DFT results

Ta2VSe6 (C2/m) by r2SCAN+rVV10 => exfoliation energy 21.84 meV/Å²
Li2HgSnTe4 (I-42m) by the study of doping limits (r2SCAN, against HSE06's band edges) => n-type doping limit below the conduction-band bottom 0.06 eV, p-type doping limit above the valence-band top 0.61 eV
Pr2Mn3Cu9As7 (P-6) by r²SCAN => volume 16.1 Å³/atom; vs experiment: volume 16.13 Å³/atom (173 K, diffraction)
NaYI4 (P2/c), (010) face by r²SCAN => surface energy 0.11 J/m2